First-principles data

| crystal | space group | experiment | functional | remark | result |
|---|---|---|---|---|---|
| Ni2CuB | No. 63 | - | r2SCAN | - | magnetic moment per atom 0.00 μB/atom |
| CsCl-type RbI | - | bulk modulus 10.1 GPa (CsCl structure, high-pressure phase, equation-of-state fit extrapolated to zero pressure, high-pressure X-ray diffraction) | r2SCAN+rVV10 | - | B0 16 GPa |
| (S2F3)(As2F11) | No. 1 | - | r2SCAN+D4 | - | magnetic moment per atom 0.00 μB/atom |
| KSbF6 | P42/mcm | - | r2SCAN | - | magnetic moment per atom 0.00 μB/atom |
| CaAl2Se4 | No. 166 | - | r2SCAN+rVV10 | - | heat of formation -1.30 eV per atom |
| Rb6Mg7Pb5 | No. 107 | - | r2SCAN | - | heat of formation -0.20 eV per atom |
| double perovskite NaBa2OsO6 | - | saturation moment per atom 0.02 μB (magnetization) | HSE06 | - | magnetic moment per atom 0.00 μB/atom |
| LiFeSiO4 | No. 7 | - | r2SCAN+U | - | highest magnetic moment on any atom 3.82 μ_B; saturation magnetization 0.00 T; magnetic energy difference ΔE = E_other − EFM (lowest-energy other order) -5 meV per magnetic atom |
| Na2RuTaO6 | P21/c | - | a study of an altermagnet's splitting in HSE06 (with r2SCAN's k-mesh correction) | - | mean AM spin splitting at the HSE06 level 0.021 eV |
| K4Ta3NbO12 | R-3m | - | r2SCAN | - | ρ 5.52 g/cm3; decomposition energy ΔEd (compound minus competing phases) 51 meV atom⁻¹; cohesion energy 6.23 eV per atom |
| CoBeP | No. 216 | - | r2SCAN | - | ρ 4.96 g/cm3; cohesion energy 4.18 eV per atom; electronic DOS g(EF) 0.627 per eV per atom |
| LiMnFe2O4 | No. 2 | - | r2SCAN+U | - | atomic volume 10.0 Å^3/atom |
| LaAlCrS4 | I-4 | - | r2SCAN+rVV10 | - | atomic volume 22.2 Å^3/atom |
| Mn3Cr2Se6 | C2/m | - | r2SCAN | - | magnetic moment per atom 0.00 μB/atom |
| SrPbF6 | No. 148 | - | r2SCAN | - | ρ 6.27 g/cm3; cohesion energy 4.15 eV per atom |
| vacancy-ordered double perovskite Rb2ZrCl6 | No. 225 | volume 29.29 Å³/atom (diffraction) | r2SCAN+rVV10 | - | atomic volume 28.2 Å^3/atom |
| Ba3Ca3InBi2 | No. 189 | - | r2SCAN | - | highest magnetic moment on any atom 0.07 μ_B; saturation magnetization 0.03 T; absolute value of the spin polarization at EF 93 %; magnetic energy difference ΔE = E_other − EFM (lowest-energy other order) 18 meV per magnetic atom |
| NiV2S4 | C2/m | - | PBE | - | atomic volume 14.8 Å^3/atom |
| LaMnO3 | No. 15 | LaMnO3 (Jahn-Teller distorted perovskite, Pnma): band gap 1.5 eV (single crystal, reflectance with Kramers-Kronig analysis) | r2SCAN+U | - | computed E_gap 0.00 eV |
| LiBaBi | No. 62 | - | r2SCAN+rVV10 | - | magnetic moment per atom 0.00 μB/atom |
| SrMn3O6 | No. 146 | - | r2SCAN | the magnetic order is undecided | magnetic moment per atom 0.10 μB/atom |
| TmHf4Ni5 | No. 38 | - | r2SCAN | - | heat of formation -0.48 eV per atom |
| ZnSc2S4 | No. 227 | optical gap 2.1 eV (at 300 K, by optical measurement) | HSE06 | - | computed direct band gap 1.53 eV |
| Ba2LaMoO6 | No. 225 | - | PBE | - | magnetic moment per atom 0.00 μB/atom |
| CuCr2O7 | No. 15 | - | PBE | - | highest magnetic moment on any atom 0.57 μ_B; saturation magnetization 0.00 T; magnetic energy difference ΔE = E_other − EFM (lowest-energy other order) 0.0 meV per magnetic atom |
| LiYTe2 | No. 12 | - | HSE06 | - | computed E_gap 1.85 eV |
| Co2PtS3 | No. 193 | - | r2SCAN+rVV10 | - | highest magnetic moment on any atom 1.63 μ_B; saturation magnetization 0.00 T; absolute value of the spin polarization at EF 0.0 %; magnetic energy difference ΔE = E_other − EFM (lowest-energy other order) -41 meV per magnetic atom |
| Li2CrTiO4 | No. 74 | - | r2SCAN+U | - | atomic volume 9.1 Å^3/atom |
| Cs2HgTe2 | No. 55 | - | PBE | - | heat of formation -0.80 eV per atom |
| CaTiO3 | No. 99 | CaTiO3 (monoclinic): formation enthalpy -1662 kJ/mol | r2SCAN | - | heat of formation -3.39 eV per atom |
| BiNiO(AsO4) | No. 2 | - | PBE | - | ρ 6.45 g/cm3; decomposition energy ΔEd (compound minus competing phases) 59 meV atom⁻¹; cohesion energy 4.35 eV per atom |
| CsC2N3 | P1 | - | HSE06 | - | computed direct band gap 3.39 eV |